Calculated properties

When N4RuTi2V [P-6m2] is calculated with HSE03, the cell volume per atom is 9.3 Å^3/atom.

We ran r2SCAN on CaInVF6 [P312] (-1% uniaxial strain along [0001]) and found that its cell volume per atom is 17.5 Å^3/atom.

When As6NPSn4Zn4 [P1] is calculated with SevenNet-0+D3(BJ) (machine-learned potential), the cell volume per atom is 23.1 Å^3/atom.

We ran r2SCAN on Mn3Pd [P-4m2] and found that its cell volume per atom is 14.8 Å^3/atom.

When HfIr2Sc [P4/mmm] is calculated with r2SCAN+rVV10, the cell volume per atom is 17.0 Å^3/atom.

We ran MACE-MPA-0 (machine-learned potential) on Co2Ge2Pd [P4/mbm] and found that its cell volume per atom is 12.8 Å^3/atom.

We ran MACE-MPA-0 (machine-learned potential) on GaIn5Sb6 [C222] (+2% isotropic strain within the (010) plane) and found that its cell volume per atom is 35.5 Å^3/atom.

We ran PBEsol on Al2As5In4Sb [P3m1] and found that its cell volume per atom is 27.4 Å^3/atom.

We ran HSE06 on Li2Rb2S4Zr [C222] and found that its cell volume per atom is 27.5 Å^3/atom.

We ran r2SCAN+D3(BJ) on Se [C2/m] and found that its cell volume per atom is 27.2 Å^3/atom. When Se (P21/c) is measured, the volume is 28.47 Å³/atom (173 K, diffraction).

We ran AM05 on SrCl2 [P63/mmc] and found that its cell volume per atom is 24.1 Å^3/atom. As measured, SrCl2 (Fm-3m) has a volume of 28.30 Å³/atom (diffraction).

When Ag4GePbSe2Te4 [Cm] is calculated with PBEsol, the cell volume per atom is 27.8 Å^3/atom.

We ran rev-vdW-DF2 on La2GeI2 [R-3m] and found that its cell volume per atom is 37.1 Å^3/atom. In experiments on it, the volume is 37.51 Å³/atom (diffraction).

When B20 MnSi is calculated with r2SCAN (remark: doubtful), the cell volume per atom is 11.9 Å^3/atom. In the lab, it shows a volume of 11.82 Å³/atom (diffraction).

We ran LDA on HfTa [Pm-3m] (-2.25% isotropic strain within the (001) plane) and found that its cell volume per atom is 18.6 Å^3/atom.

When ordered Cd0.4Hg0.4Zn0.2Se [I-4m2] (ε_[001] = +2%, uniaxial) is calculated with N12, the cell volume per atom is 27.7 Å^3/atom.

We ran rev-vdW-DF2 on ordered GaTe0.5S0.5 [P-6m2] (P3m1-ordered, unlike-pair fraction 0%) and found that its cell volume per atom is 26.1 Å^3/atom.

When ordered TaGa0.75Al0.25 [Pmm2] (ε_[001] = +1%, uniaxial) is calculated with r2SCAN, the cell volume per atom is 16.3 Å^3/atom.

We ran LDA on ZrSnPtSe6 [P3m1] (+2% biaxial strain in the (0001) plane) and found that its cell volume per atom is 23.0 Å^3/atom.

When stannite-type Cu2GeHgS4 (ε_[100] = +2%, uniaxial) is calculated with PET-MAD-S 1.6 (machine-learned potential), the cell volume per atom is 20.0 Å^3/atom. Experiment gives unstrained Cu2GeHgS4 (I-42m) a volume of 19.84 Å³/atom (diffraction).

We ran PET-OMAD-S (machine-learned potential) on NbAu2 [P6/mmm] (+3% biaxial strain in the (0001) plane) and found that its cell volume per atom is 17.6 Å^3/atom. When unstrained NbAu2 (P6/mmm) is measured, the volume is 16.89 Å³/atom (diffraction).

We ran rigid-ion Morse (force field) on tetragonal GeO2 (ε_[100] = +1%, uniaxial) and found that its cell volume per atom is 9.4 Å^3/atom. When unstrained GeO2 (P42/mnm) is measured, the volume is 9.23 Å³/atom (diffraction).

We ran MACE-MPA-0 (machine-learned potential) on CoNiPdV [Pmmm] and found that its cell volume per atom is 12.4 Å^3/atom.

We ran PET-OMat-S (machine-learned potential) on F3H6NiO3 [R3m] and found that its cell volume per atom is 8.8 Å^3/atom.

We ran LDA on ordered Hg0.5Cd0.5Se0.5Te0.5 [P-4m2] and found that its cell volume per atom is 30.1 Å^3/atom.

We ran optB88-vdW on AuCl4K [P21/c] and found that its cell volume per atom is 27.4 Å^3/atom. Experiment gives it a volume of 27.61 Å³/atom (diffraction).

We ran PBEsol on USbTe [P4/nmm] and found that its cell volume per atom is 26.5 Å^3/atom. When USbTe (P4/nmm) is measured, the volume is 28.15 Å³/atom (diffraction).

We ran r2SCAN+rVV10 on C10H14MgN4O8 [P-1] (at 2 GPa) and found that its cell volume per atom is 8.2 Å^3/atom. Experiment gives C10H14MgN4O8 (P-1) at ambient pressure a volume of 9.69 Å³/atom (293 K, diffraction).

We ran rev-vdW-DF2 on InSTeY [R-3m] and found that its cell volume per atom is 29.7 Å^3/atom.

When O4Ru [C2/c] (ε_[100] = -1.5%, uniaxial) is calculated with r2SCAN+D3(BJ), the cell volume per atom is 14.4 Å^3/atom.

We ran LDA on Co2Ga3Mn [P4/mmm] and found that its cell volume per atom is 11.6 Å^3/atom.

We ran PBEsol on AgAlCu2Ni12 [P-1] (+3% isotropic strain within the (010) plane) and found that its cell volume per atom is 11.3 Å^3/atom.